DFT results

crystal	symmetry	case	lab value	theory	remark	result
ScTe2	C2/m	W substituting for Sc, 1 in 10	-	DFT-r2SCAN	-	unit cell dimension a 7.180 Å; unit-cell parameter b 13.60 Å; c-axis length 3.988 Å; average nearest-neighbor distance at the 8-coordinate dopant site 2.925 Å; ΔV_atom/V_atom -1.735 %
Zr₂Nb₂Pd	I4/mmm	neutral Zr monovacancy, supercell size: 25 atoms, reference: pure elements	-	mBEEF	doubtful: it includes the strain energy of another functional's geometry	defect formation enthalpy ΔHf 3.04 eV
LaPtPdIn	P6₃mc	(10-10)-oriented surface, 4.0 Å thick layer	-	DFT-HSE06	-	D(E) averaged from about 0.2 eV below to about 0.2 eV above EF 0.621 states/eV per atom
Ca₃Cu₄Ga₄	I-43m	-	-	MACE-MPA-0 (machine-learned potential)	-	G_VRH 24.77 GPa; Young's modulus E in the Hill approximation 65.37 GPa; elastic constant C11 95.22 GPa; elastic constant C12 43.08 GPa; elastic constant C44 23.93 GPa; isotropic Poisson ratio (VRH) 0.320
YPt₂Ge	P6₃/mmc	neutral Pt monovacancy, supercell size: 32 atoms, reference: pure elements	-	DFT-PBEsol	-	defect formation enthalpy ΔHf 1.56 eV
Ti₂TaSi₄Ge₂	C2	-	-	DFT-HSE06	-	atomic volume 14.6 Å³/atom
Rb₂CdZn₂O₄	C2/m	(110)-oriented surface, 9.8 Å thick layer	-	DFT-PBEsol	doubtful: the cells may differ in a second way, such as a distortion that only some of them made, so their differences needn't come from the stated change	calculated minimum direct energy gap 1.775 eV
Ti₄WGe₃	I4/mcm	-	-	DFT-PBEsol	-	lowest optical phonon frequency at Γ (imaginary shown as negative) 105.0 cm^-1
Hf₂TaRu	P4/mmm	(110)-oriented surface, 4.5 Å thick layer	-	DFT-PBEsol	-	D(E) averaged from about 0.2 eV below to about 0.2 eV above EF 0.989 states/eV per atom
CdBe₂Se₃	Cc	-	-	PET-OMAD-S (machine-learned potential)	-	θD^el 312.2 K
InSiTe₃	P-31m	Tl incorporated on the Si sublattice, 16.7% Tl doping	-	r²SCAN+D3(BJ)	-	unit cell dimension a 7.155 Å; c-axis length 7.153 Å; average nearest-neighbor distance at the 4-coordinate dopant site 2.748 Å; ΔV_atom/V_atom 1.418 %
ordered TiIn₀.₅Ga₀.₅	P4/mmm	Hf incorporated on the Ti sublattice, on 1 of 16 sublattice sites	-	DFT-r2SCAN	-	ΔE_sub 0.14 eV
Cu₂FeSnS₄	P-42m	-	-	DFT-PBEsol	-	net spin moment 0.48 μ_B/atom
Ca₂PbSnO₆	-	(010) thin film, with a thickness of about 12 Å, orientation given in the ordered crystal's own axes	-	HSE12	-	ionization potential 7.52 eV
kaolinite H₄Al₂Si₂O₉	-	atomically thin sheet, 1-layer slab	-	HSE06+D3	doubtful	ionization potential 9.58 eV
BaHfS3	Cmmm	Se substituting for S (6-fold site), 1 in 18	-	r²SCAN+D3(BJ)	-	ΔE_sub 0.60 eV
Hf₂Ti₆C₅	Cm	neutral Ti-on-Hf antisite (4-fold site), periodic cell with 26 atoms	-	DFT-HSE06	-	D(E) averaged from about 0.4 eV below to about 0.4 eV above EF 0.350 states/eV per atom
AgCNS	Pnnm	Sb substituting for S, 1 in 16	AgCNS (C2/c): band gap = 3.4 eV (powder, nanostructure, diffuse reflectance)	DFT-HSE06	-	calculated largest spacing between adjacent energy levels near the Fermi level 1.961 eV; calculated E_gap (HOMO-LUMO) 0.915 eV; net spin magnetisation per cell 1 μB; highest spin magnetic moment among all atomic sites 0.134 μB
MgLaCu₂Si₂	C2/m	neutral Mg-on-Si antisite, supercell size: 24 atoms, reference: pure elements	-	PET-MAD-S 1.6 (machine-learned potential)	-	defect formation enthalpy ΔHf 1.48 eV
Ti₃IrRh₂	P4/mmm	-	-	DFT-PBEsol	-	lowest optical phonon frequency at Γ (imaginary shown as negative) 71.09 cm^-1
Hf₂Ga₂Al	Fdd2	(100)-oriented surface, 4.7 Å thick layer	-	HSE03	-	D(E) averaged from about 0.2 eV below to about 0.2 eV above EF 0.520 states/eV per atom
LaB₂C	R-3m	neutral C-on-B antisite, supercell size: 48 atoms, reference: pure elements	-	TM	doubtful: it includes the strain energy of another functional's geometry	defect formation enthalpy ΔHf 0.69 eV
CuIn₂S₂Se₂	C2	neutral Se-on-Cu antisite, periodic cell with 35 atoms	-	DFT-r2SCAN	-	average outward movement of the atoms coordinating the defect site 0.176 Å; maximum atomic displacement in the host lattice 0.242 Å
SnPS₃	R-3	atomically thin sheet, N = 3 layers	-	r²SCAN+rVV10	doubtful: two programs disagree under rev-vdW-DF2	electron effective mass 0.81 mₑ